Simulation summary

According to PBEsol, the (11-20) surface of ScZnInO4 in R3m (8.5 Å film) has an electron affinity (EA) of 3.5 eV. At the LDA level, a sheet of GeBiSbTe4 in R3m (1 layer) (remark: doubtful) shows an electron affinity (EA) of 5.0 eV. In the lab, MgO (Fm-3m) shows an electron affinity of 1 eV. According to r²SCAN+rVV10, the MgO (001) surface in No. 225 (8.5-Å-thick slab) has an electron affinity (EA) of 1.4 eV. According to PBEsol, the (010) surface of Mg4CdO5 in Immm (8.7 Å film) has an electron affinity (EA) of 2.8 eV. At the HSE06 level, an atomically thin sheet of MoS2 shows an electron affinity (EA) of 4.2 eV. In experiments on In2O3 (Ia-3), the electron affinity is 4.5 eV. At the HSE06@PBE level, the corundum-type In2O3 (0001) surface in No. 167 (9.7-Å-thick slab) shows an electron affinity (EA) of 4.9 eV. According to PBEsol, an atomically thin sheet of PbGeSe2 (remark: doubtful) has an electron affinity (EA) of 3.9 eV. According to PBE, the Cd2PI (11-20) surface in No. 160 (6.5-Å-thick slab) has an electron affinity (EA) of 3.7 eV. At the PBEsol level, the Al2InP2As (11-20) surface in No. 156 (4.0-Å-thick slab) shows an electron affinity (EA) of 3.8 eV. According to HSE06@PBE, an atomically thin sheet of AgNO2 in No. 44 (3-layer-thick film) has an electron affinity (EA) of 5.4 eV. According to PBE, the HfSiC2 (11-20) surface in No. 156 (6.6-Å-thick slab) has an electron affinity (EA) of 2.8 eV. According to BLYP, the BiAsO4 (001) surface in No. 88 (11.6-Å-thick slab) has an electron affinity (EA) of 4.5 eV. At the LDA level, a sheet of 4H-PbI2 in P63mc (2 layers) shows an electron affinity (EA) of 3.9 eV. According to PBE, the (001) surface of LiAlO2 in P41212 (4.7 Å film) has an electron affinity (EA) of 2.5 eV. At the PBEsol level, the (11-20) surface of InGaSb2 in P3m1 (8.9 Å film) shows an electron affinity (EA) of 3.9 eV. At the HSE06@PBE level, the HfOS (001) surface in No. 198 (5.6-Å-thick slab) shows an electron affinity (EA) of 2.6 eV. Experiment gives GeS (Pnma) an electron affinity of 4.11 eV (photoemission ionisation energy minus band gap). According to revPBE, a sheet of orthorhombic GeS in Pnma (1 layer) has an electron affinity (EA) of 3.2 eV. According to PBEsol+D3, the In3P2As (100) surface in No. 119 (6.4-Å-thick slab) has an electron affinity (EA) of 4.5 eV. As measured, SiO2 (amorphous) has an electron affinity of 0.9 eV (298 K). According to PBE, the alpha-quartz SiO2 (0001) surface (10.9-Å-thick slab) has an electron affinity (EA) of 4.5 eV. At the LDA level, the Si5C (100) surface in No. 119 (5.4-Å-thick slab passivated with hydrogen) shows an electron affinity (EA) of 3.7 eV. According to PBE+D3(BJ), an atomically thin sheet of InS in No. 194 (2-layer-thick film) has an electron affinity (EA) of 4.7 eV. According to revPBE, the (001) surface of scheelite-type YVO4 in I41/a (5.7 Å film) has an electron affinity (EA) of 4.0 eV. According to r²SCAN+rVV10, a sheet of Sb2S3 in R-3m (2 layers) has an electron affinity (EA) of 5.1 eV. At the HSE06@PBE level, the (110) surface of HfZrO4 in I41/a (7.1 Å film) shows an electron affinity (EA) of 1.4 eV.